Computed values

GeSi2 (space group Imma, #74), -1% biaxial strain in the (001) plane by PET-OMAD-S (machine-learned potential) => volume per atom 20.6 Å³ per atom
Ti2V2C3 (space group I4/mmm) by PBEsol => volume per atom 10.4 Å³ per atom
cubic antiperovskite Ni3CuN by r2SCAN => volume per atom 10.1 Å³ per atom
YWN3 (space group R3c, #161), at 10 GPa by PBEsol => volume per atom 11.4 Å³ per atom
CaF2 (space group Fm-3m), +3% biaxial strain in the (110) plane by PBEsol => volume per atom 13.7 Å³ per atom; vs expt.: unstrained CaF2 (Fm-3m): volume 13.58 Å³/atom (diffraction)
HfIr2Ga (space group I4/mmm), -1.6% biaxial strain in the (001) plane by HSE06 => volume per atom 15.3 Å³ per atom
Mg2HfZr3In6 (space group I4mm), at 1.5 GPa by PBEsol => volume per atom 21.0 Å³ per atom
Cs2TiF4Cl2 (space group C2/m, #12), -0.8% biaxial strain in the (001) plane by PBEsol (remark: doubtful) => volume per atom 26.2 Å³ per atom
NbRhZn (space group I4mm, #107) by r2SCAN => volume per atom 15.1 Å³ per atom
AgSn2 (space group Fm-3m, #225) by HSEsol => volume per atom 24.6 Å³ per atom
NiSi2 (space group Fm-3m), +3.6% biaxial strain in the (111) plane by PBEsol => volume per atom 13.6 Å³ per atom; vs expt.: unstrained NiSi2 (Fm-3m): volume 13.17 Å³/atom (diffraction)
scheelite-type YVO4 (space group I41/a), -1% biaxial strain in the (100) plane by PBEsol => volume per atom 11.5 Å³ per atom; vs expt.: unstrained YVO4 (I41/amd): volume 13.28 Å³/atom (diffraction)
chalcopyrite MgSnAs2 by HISS => volume per atom 27.3 Å³ per atom
Hf2As2Se (space group P-3m1) by PBEsol => volume per atom 21.4 Å³ per atom
ZnMoN2 (space group P63/mmc, #194) by PET-MAD-S 1.6+D3(BJ) (machine-learned potential) => volume per atom 9.6 Å³ per atom
Ti2Ta3 (space group C2/m, #12) by SevenNet-0 (machine-learned potential) => volume per atom 17.9 Å³ per atom
HfTiPd2W2 (space group Imm2, #44), +0.75% uniaxial strain along [010] by PET-OMat-S (machine-learned potential) => volume per atom 17.4 Å³ per atom
TiAg2 (space group P6/mmm, #191) by EAM (force field) => volume per atom 17.8 Å³ per atom
SnPb3Ge8 (space group Cm, #8) by HSE06 => volume per atom 27.9 Å³ per atom
Al2Se3 (space group Cc) by HSE06 => volume per atom 25.5 Å³ per atom; vs expt.: volume 24.63 Å³/atom (diffraction)
TiTaInC (space group P63mc) by HSE06 => volume per atom 15.0 Å³ per atom
BN (space group F-43m) by PBEsol => volume per atom 5.9 Å³ per atom; vs expt.: volume 5.91 Å³/atom (diffraction)
WC-type molybdenum monocarbide, -1% biaxial strain in the (0001) plane by HSE03 => volume per atom 10.0 Å³ per atom
CoNi3Pt2 (space group P3m1) by MACE-MPA-0 (machine-learned potential) => volume per atom 12.9 Å³ per atom